Computed values

Within MACE-MPA-0 (machine-learned potential), Ga substituting for Ge (6-fold site) in Al6Ge5 (R-3c) (1 in 30) is found to have a substitution energy of 0.25 eV.
L12 MnNi3 (Pm-3m) was studied in r2SCAN, where its largest spin moment on one atom equals 3.615 μB. Experimentally, it has an ordered moment of 3.18 μB (for Mn, ordered alloy, average Mn moment).
The point defect Sc_Ta (site 2 of 4) in Ta8RuAlC6 (P-6m2) (with 12.5% scandium) was studied in PBEsol, where its density of states within about 0.4 eV of the Fermi level equals 0.376 states/eV per atom.
Within PBEsol, Au substituting for Ir (site 3 of 5) in Ir5Co9 (P3m1) (6.67% Au) is found to have a density of states within about 0.4 eV of the Fermi level of 1.194 states/eV per atom, a spin polarisation near the Fermi level of -11.27 %, a net spin moment of the cell of 46.63 μB and a largest spin moment on one atom of 1.759 μB.
A sheet of W2S3Te (C2/m) (4 layers) was studied in r2SCAN+SOC, where its electron affinity equals 3.52 eV.
A neutral W vacancy (next to 8 Ti and 6 W) in TiW (Pmmn) (32-atom cell, Ti-rich) was studied in HSE06 (remark: doubtful: it includes the strain energy of another functional's geometry), where its defect formation energy equals 5.35 eV.
Within r2SCAN, a Ni2Al5(001) slab (C2/c) (6.6 Å slab) is found to have a density of states within about 0.2 eV of the Fermi level of 0.402 states/eV per atom.
Within WC, Y6GeTe3Se2 (C2/m) (remark: doubtful: it includes the strain energy of another functional's geometry) is found to have an energy of formation of -1.59 eV per atom.
A neutral S vacancy (next to 4 Ca and 2 Sr) in Sr4CaS5 (I4/mmm) (30-atom cell) was studied in r2SCAN, where its calculated widest gap near the Fermi level equals 2.193 eV and its calculated gap between filled and empty levels equals 0.262 eV.
Te2As2S (P-1) was studied in rVV10, where its volume equals 29.4 Å³ per atom.
Within PBEsol, an Au5Zn2(001) slab (C2/c) (11.0 Å slab) is found to have a surface energy of 1.07 J/m².
Within LDA, La2PTe (R-3m) is found to have a density of states within about 0.4 eV of the Fermi level of 0.389 states/eV per atom.
Within r2SCAN, BaPd2Sn2 (P4/nmm) is found to have a density of states within about 0.2 eV of the Fermi level of 0.540 states/eV per atom.
The point defect P_C (next to 6 Ti) in HfTi4C2N3 (R3m) (1 of 8 replaced) was studied in r2SCAN, where its density of states within about 0.4 eV of the Fermi level equals 0.336 states/eV per atom.
The (100) surface of MnAg3Se4 (I-42m) (5.8 Å film) was studied in PBEsol+DMFT, where its largest lasting moment of a d shell in the paramagnet equals 2.962 μB and its largest instantaneous moment of a d shell equals 3.303 μB.
The point defect Li_Nb (7-fold site) in Nb5Se4 (I4/m) (1 of 15 replaced) was studied in PBEsol, where its substitution energy equals -0.57 eV.
The point defect Au_Ga in V2GaC (P6_3/mmc) (1 of 8 replaced) was studied in PBEsol+DMFT, where its largest lasting moment of a d shell in the paramagnet equals 0.168 μB and its largest instantaneous moment of a d shell equals 1.796 μB.
a V2RhPt3(110) slab (Pmm2) (8.7 Å slab) was studied in HSE06, where its work function equals 5.03 eV.
Within PBEsol, a BaCuBSe3(001) slab (C2/m) (21.2 Å slab) is found to have a surface energy of 0.14 J/m².
a CdSn4Te5(110) slab (I4) (20.9 Å slab) was studied in r2SCAN+SOC, where its work function equals 4.35 eV.
A sheet of ZrTeS4 (P2/m) (thickness of 4 layers) was studied in HSE06+D3, where its electron affinity equals 4.62 eV.
Within LDA, the (010) surface of GaAl2As2Sb (Imm2) (6.2 Å film) is found to have an electron affinity of 4.82 eV.
Within r2SCAN, α-quartz GeO2 (P3221) is found to have a volume of 13.6 Å³ per atom. Experimentally, it has a volume of 13.54 Å³/atom (298 K, diffraction).
AlB2P3 (Pmm2) was studied in PBEsol, where its calculated widest gap near the Fermi level equals 0.207 eV and its calculated gap between filled and empty levels equals 0.207 eV.